{"formula": "LaScTe", "sg": "#129", "xc": "r2SCAN meta-GGA", "electrical resistivity at 300 K [uOhm cm]": 38.2}
{"formula": "Ta2Nb3VAsP5", "sg": "#8", "xc": "AM05", "remark": "doubtful: it includes the strain energy of another functional's geometry", "alloy formation enthalpy from the Cm parent compounds Ta2Nb4AsP5 and Ta2V4AsP5 [meV/atom]": 16.38}
{"formula": "LiGeP", "sg": "#160", "xc": "WC", "remark": "doubtful: it includes the strain energy of another functional's geometry", "formation enthalpy [eV atom⁻¹]": -0.34}
{"formula": "PbAl2S4", "sg": "#97", "xc": "HISS", "atomic volume [Å3/atom]": 23.0}
{"formula": "Rb2Cd2SSe2", "sg": "C2/m", "xc": "optB88-vdW", "computed direct gap Eg,dir [eV]": 1.200}
{"formula": "CuSn4", "sg": "Ccce", "xc": "r2SCAN meta-GGA", "remark": "without LO-TO splitting", "ω_max(Γ) [cm⁻¹]": 150}
{"formula": "SrFeCoSi2", "sg": "#22", "xc": "SevenNet-0 (machine-learned potential)", "atomic volume [Å3/atom]": 16.8}
{"formula": "In3GaPSb3", "sg": "#6", "case": "+4.5% shear, axes [001] and [010]", "xc": "CAM-B3LYP", "strain energy [meV/atom]": 7.997, "shear component of the stress tensor [GPa]": 1.818}
{"formula": "Ag2SrGeCl6", "sg": "#146", "xc": "r2SCAN meta-GGA", "computed E_gap [eV]": 3.47}
{"formula": "Mg6S2Te3Se", "sg": "Cm", "xc": "DFT (PBEsol)", "harmonic mean of the directional hole effective masses [m0]": 0.464, "shear modulus (VRH average) [GPa]": 13.69, "Young's modulus (Voigt–Reuss–Hill average) [GPa]": 37.09, "Poisson's ratio (Hill)": 0.355, "speed of sound (longitudinal, polycrystalline) [km/s]": 4.303}
{"formula": "CuHf2Sb3", "sg": "P-4m2", "xc": "r2SCAN-L", "computed E_gap [eV]": 0.00}
{"formula": "Si-III", "case": "uniaxially strained by +1.5% along [001]", "xc": "modified Tersoff (force field)", "remark": "without LO-TO splitting", "ω_max(Γ) [cm⁻¹]": 516, "experiment": "unstrained Si (diamond cubic, Fd-3m): highest zone-centre phonon 520 cm⁻¹ (single crystal, micro-Raman)"}